As2BaIr(001) slab (No. 63), 6.8 Å film by HSEsol → average DOS within approximately ±0.2 eV of the Fermi level 0.609 states/eV per atom
AlF6NaTl2(110) slab (No. 225), 5.9 Å film by LDA → ionization potential 7.21 eV
Lu5Si3 (No. 193) by r²SCAN → unit-cell edge length a 8.187 Å, c-axis lattice parameter 6.130 Å; vs measured: a = 8.2, c = 6.142 Å (diffraction)
Hf2MoN3 (No. 187), point defect C_N (site 3 of 3), 1 in 24 by HSE06 → average DOS within approximately ±0.4 eV of the Fermi level 0.392 states/eV per atom
LaPPd5 (No. 123) by vdW-DF → average DOS within approximately ±0.4 eV of the Fermi level 0.375 states/eV per atom
Ca2Ni3P4 (No. 115), neutral point defect V_P (3-fold site), 36-atom cell, from the pure elements by r²SCAN → formation enthalpy 1.97 eV
Al2OSc6 (No. 225) by r²SCAN → unit-cell edge length a 8.829 Å
mercury(II) oxide (HgO) (No. 154), point defect Mn_Hg, 1 in 12 by r2SCAN+rVV10 (remark: doubtful: the moment doesn't fit the electron count, so bands are partly filled on this k-mesh) → net μ_spin per cell 4.654 μB, maximum atom-resolved spin moment 3.841 μB
Pt3RhSi4Zr2 (No. 115), neutral point defect V_Rh, 40-atom cell, from the pure elements by MS-B86bl (remark: doubtful: it includes the strain energy of another functional's geometry) → formation enthalpy 2.67 eV
Ga3NiRu2Zr3(10-10) slab (No. 189), 12.3 Å film by optPBE-vdW → work function φ 4.16 eV
Sc3SnCN (P-3m1), O substituting for N, 1 in 6 by GGA-PBEsol → average DOS within approximately ±0.4 eV of the Fermi level 0.338 states/eV per atom
K2O6SnTe (No. 146) by HSE06 → computed widest gap in the density of states around E_F 4.390 eV, computed HOMO-LUMO gap 4.390 eV
NbPt9Zr2 (No. 123), point defect Zn_Pt (site 2 of 4), 1 in 18 by r²SCAN (remark: doubtful: the average over energy may be far from the value at the Fermi level itself, and can even change the other way) → average DOS within approximately ±0.4 eV of the Fermi level 0.759 states/eV per atom
Hf2Ni2Ti(001) slab (No. 71), 8.4 Å film by HSE06 → computed VBM–CBM gap 0.00 eV
MoV5(100) slab (No. 12), 11.0 Å film by HSE06 → average DOS within approximately ±0.2 eV of the Fermi level 0.876 states/eV per atom
NPtSbSr2 (No. 123), point defect Y_Sr, 1 in 12 by r2SCAN+SOC → average DOS within approximately ±0.4 eV of the Fermi level 0.304 states/eV per atom